Computed values

Within r²SCAN+rVV10, RbTl5Br6 (space group C2/m) is found to have an atomic volume of 36.6 Å³/atom.
ZrNbNi2Ge4 (space group P4mm, tetragonal) was studied in r2SCAN, where its ω_p equals 2.71 eV, its square root of the mean-square Fermi velocity equals 3.67 ×10⁵ m/s, its ρ_0 × λ equals 26.7 ×10⁻¹⁶ Ω m², its ħω_p,min equals 2.23 eV, its maximum Drude plasma frequency equals 2.93 eV and its ρ × λ (best axis) equals 23.2 ×10⁻¹⁶ Ω m².
Li2BeH4 (space group P21/c) was studied in r2SCAN, where its per-atom electron population of the occupied H(1s) states equals 1.2 and its barycentre of the filled part of the H 1s band referenced to the valence band edge E_v equals -1.91 eV.
Hf5Rh3 (space group P4/mmm, tetragonal) was studied in r2SCAN, where its electron population outside the atomic regions per formula unit equals 0.46.
BaSe3 (barium triselenide) (space group Pc, monoclinic) was studied in r²SCAN+rVV10, where its C11 equals 33.4 GPa, its C12 equals 23.7 GPa, its C13 equals 21.5 GPa, its C22 equals 35.3 GPa, its C23 equals 23.5 GPa and its C33 equals 51.3 GPa.
Cr2O5 (dichromium pentoxide) (space group Cmcm, orthorhombic) was studied in r²SCAN+U+rVV10, where its conduction-band effective mass equals 11.00 m_e.
Within r²SCAN+U, MnIrO4 (space group Cmmm, orthorhombic) is found to have an ω_p of 1.99 eV, a square root of the mean-square Fermi velocity of 2.72 ×10⁵ m/s, a ρ_0 × λ of 38.6 ×10⁻¹⁶ Ω m², a ħω_p,min of 1.16 eV, a maximum Drude plasma frequency of 2.53 eV and a ρ × λ (best axis) of 25.3 ×10⁻¹⁶ Ω m².
SrPtGe2Si (space group I4mm, tetragonal) was studied in r2SCAN, where its shear modulus G equals 44.3 GPa, its Young modulus equals 115 GPa, its Poisson's ratio equals 0.30, its volumetric mass density equals 7.64 g/cm³, its bulk modulus (K) equals 94.5 GPa and its Ranganathan–Ostoja-Starzewski anisotropy index equals 0.10.
Within r²SCAN+U, MnAlIrO6 (space group P-31c, trigonal) is found to have a net magnetic moment μ of 0.11 μB per atom.
Hf5Ga3S (space group P6_3/mcm, hexagonal) was studied in r2SCAN, where its absorption cross section per unit volume of a small sphere in water from 400 to 700 nm equals 14 μm²/μm³ and its absorption cross section per unit volume of a small sphere in water from 700 to 1350 nm equals 5.0 μm²/μm³.
NiGeSe (space group Pca21) was studied in r2SCAN, where its product of resistivity and electron mean free path along the least favourable axis equals 512 ×10⁻¹⁶ Ω m².
Within r2SCAN, Ca2La2Rh3 (space group R-3m) is found to have a per-atom electron population of the occupied La(5d) states of 2.3, an occupied La 5d band centre relative to E_F of -2.28 eV, a per-atom electron population of the occupied La(4f) states of 0.2, an occupied La 4f band centre relative to E_F of -1.82 eV, a per-atom electron population of the occupied Rh(4d) states of 8.5 and an occupied Rh 4d band centre relative to E_F of -2.04 eV.
Within r²SCAN+rVV10, C8H10MnN12 (space group P-1, triclinic) is found to have a mean Bader effective charge Q_B of Mn of 1.52 e, a mean Bader effective charge Q_B of C of 0.69 e, a mean Bader effective charge Q_B of N of -0.79 e and a mean Bader effective charge Q_B of H of 0.24 e.
Within r2SCAN, La8Zn2Sn (space group C2/m, monoclinic) is found to have an ε′(633 nm) of -10 and an ε_2 at 633 nm of 22.
Within r2SCAN, CoRh2Ir8 (space group C2/m, monoclinic) is found to have a net magnetic moment μ of 0.00 μB per atom.
TaSn2 (space group I4/mcm, tetragonal) was studied in r2SCAN, where its computed energy gap equals 0.00 eV.
Within r2SCAN, CaY2GaN (space group P4/mmm, tetragonal) is found to have a CIELAB lightness L* of 73, a colour parameter a* of -3, a b* of -1 and a C*_ab of 3.
CsYSe4 (space group P4/nbm, tetragonal) was studied in r²SCAN+rVV10, where its n-type DOS effective mass equals 2.0 m_e, its 300 K effective density of conduction-band states N_C equals 7e+19 cm^-3, its energy separation to the next conduction band equals 0.31 eV, its hole effective mass m_h* equals 0.46 m_e, its density of states effective mass of holes equals 1.1 m_e and its effective DOS N_v (T = 300 K) equals 3e+19 cm^-3.
Rh2CdIn (space group Fm-3m, cubic) was studied in r2SCAN, where its unscreened Drude plasma energy equals 5.29 eV, its lowest bulk plasmon energy equals 11.87 eV, its plasmonic figure of merit −ε′/ε″ at 633 nm equals 0.18, its solar-weighted absorptance of an optically thick sample equals 43 %, its visible transmittance T_vis at a film thickness of 10 nm equals 28 % and its avg. Im ε_inter for λ from 800 to 2500 nm equals 19.
Within r2SCAN, La2Cu3Ga5 (space group Ibam) is found to have an unscreened Drude plasma energy of 4.38 eV, a smallest principal Drude plasma energy ħω_p of 4.20 eV, a lowest bulk plasmon energy of 13.48 eV, a plasmonic figure of merit −ε′/ε″ at 633 nm of 0.04, a solar-weighted absorptance of an optically thick sample of 40 % and a visible transmittance T_vis at a film thickness of 10 nm of 26 %.
Within r²SCAN+rVV10, Sr3Au4Bi4 (space group Immm) is found to have a Fermi-level DOS including spin-orbit effects of 0.27 per eV per atom.
Sc3Ir7P4 (space group C2/m) was studied in r2SCAN, where its C46 equals -11.0 GPa.
When BiO2 (C2/c) is measured, the optical gap is 2.0 eV (at an unstated temperature) and the band gap is 2.0 eV (powder). Within HSE06, BiO2 (dibismuth tetroxide) (space group C2/c, monoclinic) is found to have a computed lowest direct bandgap of 2.42 eV, a computed band-gap energy (incl. SOC) of 2.34 eV and a computed lowest direct bandgap including spin-orbit interaction of 2.41 eV.
C38H24Co2N6O10 (space group P-1, triclinic) was studied in r²SCAN+rVV10, where its C45 equals 12.2 GPa, its C46 equals 3.6 GPa and its C56 equals 6.5 GPa.